DFT results

| Crystal | Space group | System | Functional | Remark | Result | expt. |
|---|---|---|---|---|---|---|
| C6H20Cl2N2O10 | C2/c, No. 15 | at 6 GPa | PBE0-1/3 | - | calculated smallest direct gap 9.952 eV | - |
| Zn3Pb2MgTe6 | P3m1, No. 156 | - | HSE | - | calculated smallest direct gap 1.856 eV; hole mass (harmonic mean over directions) 0.456 m_e | - |
| Ba4PbO5 | I4/m | - | B3LYP+SOC | - | calculated smallest direct gap 3.337 eV | - |
| CH4N2Se | P4/nmm, No. 129 | - | rev-vdW-DF2 | - | calculated smallest direct gap 3.546 eV | - |
| AsI2 | P-1, No. 2 | - | r²SCAN+D3(BJ) | - | calculated smallest direct gap 1.856 eV | - |
| Sr2ZnF6 | I4/mmm | - | LDA | - | calculated smallest direct gap 5.924 eV | - |
| Sn2TiO6 | P-31m, No. 162 | on the lattice of ZrSn2O6 | HSE | - | calculated smallest direct gap 3.741 eV | - |
| UPtCu4 | F-43m | - | optB86b-vdW | doubtful: the gap is so narrow that the bands may be crossed or inverted | calculated smallest direct gap 0.201 eV | - |
| TiMg6O8 | Fm-3m, No. 225 | +2% uniaxial strain along [001] | CAM-B3LYP | - | calculated smallest direct gap 8.802 eV; energy relative to the unstrained cell 2.368 meV/atom; uniaxial stress, positive in tension 3.731 GPa | - |
| coesite (SiO2) | C2/c | -0.8% biaxial strain in the (010) plane | DSH | - | calculated smallest direct gap 10.38 eV | unstrained SiO2 (P42/mnm): optical gap = 8.75 eV (single crystal, 290 K, optical absorption threshold) |
| BiSeI | P21/m | +1% biaxial strain in the (100) plane | HSE06+D3(BJ) | - | calculated smallest direct gap 2.112 eV | BiSeI (Pnma): smallest direct gap = 1.39 eV (film, room-temperature photoluminescence peak) |
| HfAg2SO6 | Fm-3m, No. 225 | at 2.5 GPa | HSE | - | calculated smallest direct gap 4.425 eV; hole mass (harmonic mean over directions) 2.413 m_e | - |
| C14H18Au2Cl4N2 | C2/m | - | HISS | - | calculated smallest direct gap 3.210 eV | - |
| TlIn2RbSe4 | P-6m2, No. 187 | - | WC | - | calculated smallest direct gap 0.952 eV | - |
| C16H8F6O6S2 | P-1, No. 2 | at 1 GPa | DD-r²SCANH | - | calculated smallest direct gap 4.011 eV | - |
| Sn2ZrHf2Se10 | P-3m1, No. 164 | +2% biaxial strain in the (0001) plane, other dimensions held | vdW-DF-cx | - | calculated smallest direct gap 1.153 eV | - |
| Hf4Y3LaO14 | R-3m, No. 166 | -1.5% biaxial strain in the (0001) plane, other dimensions held | GGA-PBEsol | - | calculated smallest direct gap 3.364 eV | - |
| InGeP | P3m1 | +0.75% biaxial strain in the (0001) plane | SG4 | doubtful: the gap is so narrow that the bands may be crossed or inverted | calculated smallest direct gap 0.017 eV | - |
| MgCd3O4 | P-4m2 | - | r²SCAN | - | calculated smallest direct gap 0.605 eV | - |
| SnZnSSe | P63mc, No. 186 | +1% biaxial strain in the (0001) plane | GLLB-SC | - | calculated smallest direct gap 1.741 eV | - |
| RaAs2O6 | P-31m, No. 162 | - | HSE | - | calculated smallest direct gap 5.520 eV | - |
| CdKRbO2 | I4mm, No. 107 | +3% biaxial strain in the (001) plane, other dimensions held | PBEsol+D3(BJ) | - | calculated smallest direct gap 1.577 eV | - |
| C4Br4S3 | P-1, No. 2 | -1.5% biaxial strain in the (010) plane | rVV10 | - | calculated smallest direct gap 1.052 eV | - |
| ordered Cd0.5Zn0.5Te | P-4m2, No. 115 | +1% uniaxial strain along [110] | HSEsol | - | calculated smallest direct gap 1.559 eV; median energy of the optical transitions 4.907 eV | - |